Computed values

| Compound | Space group | Case | Functional | Remark | Result | observed |
|---|---|---|---|---|---|---|
| ordered Cd0.5Zn0.5S | I-42d | - | DFT (PBEsol) | - | C44 35.59 GPa; Poisson's ratio (Hill) 0.341; longitudinal sound speed in the polycrystalline material 4.730 km s⁻¹; polycrystalline transverse sound velocity 2.323 km s⁻¹; elastic-constant Debye temperature TD 277.9 K | - |
| CoPS(010) surface | P21/c | 13.4 Å thick layer | r2SCAN+rVV10 | - | surface energy 1.83 J/m² | - |
| Cs2LiSb | Cmcm | (010) surface, 8.7 Å film | PET-OMat-S (machine-learned potential) | - | surface energy 0.21 J/m² | - |
| InTi2N(11-20) surface | R-3m | 4.6 Å thick layer | DFT (PBEsol) | - | surface energy 1.95 J/m² | - |
| SrGe2O5 | P-1 | - | DFT (PBEsol) | - | theoretical density 5.415 g cm⁻³; avg. NN distance rNN 1.869 angstrom; a-axis length 5.563 angstrom; lattice parameter b 5.644 angstrom; cell parameter along the c axis 6.946 angstrom; average distance d_avg from Sr to the 8 nearest atoms 2.567 angstrom | - |
| SnGe7Se7Te | Pmm2 | neutral Se vacancy defect (site 4 of 5), 32-atom supercell, elemental reference states | r2SCAN+SOC | doubtful: it includes the strain energy of another functional's geometry | E_f 1.60 eV | - |
| τ-boride Al3Co20B6 | - | - | DFT (r2SCAN) | - | D(E) averaged from about 0.4 eV below to about 0.4 eV above EF 0.875 states/eV per atom; spin polarisation near the Fermi level -52.77 %; maximum spin magnetic moment on a single atom 1.544 μ_B | ordered moment 0.6 μB (for Co, thermomagnetic measurement) |
| Lu2Sn2O7 | Fd-3m | - | hybrid DFT (HSE06) | - | computed energy band gap 4.38 eV | - |